| compound | symmetry | system | theory | result | experiment |
|---|---|---|---|---|---|
| Cu2MgGeSSe3 | Cm | at 2 GPa | DFT-PBEsol | lowest optical phonon at the zone centre (negative if imaginary) 50.64 cm⁻¹ | - |
| BeCd3Te3Se | R3m | - | MACE-MPA-0+D3(BJ) (machine-learned potential) | volume 29.6 Å³/atom | - |
| Ga4AlP2N2Sb | Imm2, orthorhombic | - | DFT-r2SCAN | density 4.955 g/cm³; mean distance to the nearest neighbour 2.114 Å; lattice constant a 3.628 Å; lattice constant b 18.19 Å; lattice constant c 5.257 Å; mean distance from P to its 4 nearest neighbours 2.351 Å | - |
| MgCd3HgTe5 | R3m, rhombohedral | - | DFT-PBEsol | hole mass (harmonic mean over directions) 0.104 m_e; shear modulus (Hill average) 13.58 GPa; Young's modulus (Hill average) 36.62 GPa; elastic constant C11 62.77 GPa; elastic constant C12 31.55 GPa | - |
| Ba3Ti2O7 | I4/mmm, tetragonal | - | DFT-HSE06 | calculated band gap 3.42 eV | - |
| MgAg2TiSe4 | I-4 | +2.25% shear strain between [110] and [001] | DFT-r2SCAN | energy relative to the unstrained cell 0.539 meV/atom; shear stress 0.297 GPa | - |
| Ga4As2BiP | I-4, tetragonal | under biaxial strain of -0.8% in the (110) plane | AM05 | volume 24.3 Å³/atom | - |
| TaO | P4/nmm | +2.4% uniaxial strain along [001], other dimensions held | AM05 | density of states within about 0.2 eV of the Fermi level 0.620 states/eV per atom; mean Fermi velocity 4.138 10⁵ m/s; energy relative to the unstrained cell 6.800 meV/atom; uniaxial stress, positive in tension 7.244 GPa | - |
| WNbMo3 | R3m, rhombohedral | - | DFT-HSE06 | volume 15.9 Å³/atom | - |
| Hg2Zn3STe4 | R3m | - | Stillinger-Weber (force field) | volume 28.2 Å³/atom | - |
| cubic sodium antimonide | - | - | DFT-r2SCAN | volume 25.8 Å³/atom | Na3Sb (P63/mmc): volume = 29.48 Å³/atom (diffraction) |
| VWSe3Te | P3m1, trigonal | - | r2SCAN+D3(BJ) | lowest optical phonon at the zone centre (negative if imaginary) 22.54 cm⁻¹ | - |